Computed values

When Ba4Au2AsP (P2/m) is calculated with PET-MAD-S 1.6+D3(BJ) (machine-learned potential), the B0 is 32 GPa.
When Ca2AgAu3In2 (P-4m2, no. 115) is calculated with DFT-HSE06, the electronic density of states near the Fermi level (within about 0.4 eV) is 0.327 states/eV per atom and the mixing energy relative to CaAg2In and CaAu2In in the Fm-3m structure is -4.267 meV per atom.
When ordered HgAs1.25P0.75 (P1, no. 1) is calculated with DFT-PBEsol (remark: doubtful), the one-third of the trace of the high-frequency dielectric tensor is 16.02 and the isotropically averaged refractive index n(λ → ∞) is 4.003.
When SnO (Pmn2_1, no. 31) is calculated with r2SCAN+rVV10, the volume per atom is 19.0 Å³ per atom. When SnO (P4/nmm) is measured, the volume is 17.48 Å³/atom (diffraction).